cadmium germanide Cd7Ge (P4/mmm)
functional: PBE
remark: doubtful: it includes the strain energy of another functional's geometry
formation energy from the elements: 0.07 eV atom⁻¹

intermetallic TiCoBi (F-43m)
functional: PET-OMat-S (machine-learned potential)
formation energy from the elements: -0.29 eV atom⁻¹

V5Mn5Si6 (P31m)
functional: r2SCAN
remark: not the ground state; doubtful: it includes the strain energy of another functional's geometry
formation energy from the elements: -0.44 eV atom⁻¹

lead palladium germanide Pb2Pd3Ge (R-3m)
functional: SevenNet-0 (machine-learned potential)
formation energy from the elements: -0.27 eV atom⁻¹

lead yttrium niobium oxide Pb2YNbO6 (Fm-3m)
functional: PBE
formation energy from the elements: -2.21 eV atom⁻¹

intermetallic Fe5Rh4Ir (P4/m)
functional: SCAN
remark: doubtful: it includes the strain energy of another functional's geometry
formation energy from the elements: -0.22 eV atom⁻¹

lithium bismuth hafnium oxide LiBiHf2O6 (Fm-3m)
functional: LDA
formation energy from the elements: -2.83 eV atom⁻¹

ordered AgTa0.5Nb0.5O3 (R3)
functional: PBE
formation energy from the elements: -1.93 eV atom⁻¹

intermetallic AuAg2In (P-6m2)
functional: PBE
formation energy from the elements: 0.02 eV atom⁻¹

ordered TaWS3.5Se0.5 (P3m1)
functional: PBE+D3(BJ)
formation energy from the elements: -1.01 eV atom⁻¹

vanadium titanium silicide VTiSi (F-43m)
functional: SevenNet-l3i5 (machine-learned potential)
formation energy from the elements: 0.31 eV atom⁻¹

AlBP2 (P3m1)
functional: r2SCAN
remark: doubtful: it includes the strain energy of another functional's geometry
formation energy from the elements: -0.02 eV atom⁻¹

Cr6AuGe4 (R-3m)
functional: PBE
formation energy from the elements: 0.14 eV atom⁻¹

rhombohedral LaOF
functional: BLYP
formation energy from the elements: -4.11 eV atom⁻¹
experiment: formation enthalpy -1211 kJ/mol, or -4.184 eV/atom (powder, 298 K, oxide melt drop solution calorimetry)

rubidium thallium bromide RbTlBr4 (P21/c)
functional: PET-OMat-S (machine-learned potential)
formation energy from the elements: -1.04 eV atom⁻¹

Ge2SbScTe5 (P3m1)
functional: SCAN
remark: doubtful: it includes the strain energy of another functional's geometry
formation energy from the elements: -0.41 eV atom⁻¹

intermetallic Ti2Ta (P3m1)
functional: PBEsol
formation energy from the elements: 0.08 eV atom⁻¹

lead scandium telluride PbSc2Te4 (R-3m)
functional: rev-vdW-DF2
remark: doubtful: it includes the strain energy of another functional's geometry
formation energy from the elements: -0.93 eV atom⁻¹

hafnium zirconium chromium nitride Hf2ZrCr2N5 (R3m)
functional: PBEsol
formation energy from the elements: -1.36 eV atom⁻¹

ordered Zr0.4Ti0.6N (I4/mmm)
functional: MACE-MPA-0 (machine-learned potential)
formation energy from the elements: -1.70 eV atom⁻¹

ordered In0.5Ga0.5Sb (R-3m)
functional: RPBE
remark: doubtful: it includes the strain energy of another functional's geometry
formation energy from the elements: 0.05 eV atom⁻¹

scandium indium oxide ScInO3 (R-3c)
functional: SCAN
remark: doubtful: it includes the strain energy of another functional's geometry
formation energy from the elements: -2.74 eV atom⁻¹

PbGeSiO6 (P2)
functional: r2SCAN
remark: doubtful: it includes the strain energy of another functional's geometry
formation energy from the elements: -1.73 eV atom⁻¹

Cs4PbCTe (R3m)
functional: PET-OMat-S+D3(BJ) (machine-learned potential)
formation energy from the elements: 0.07 eV atom⁻¹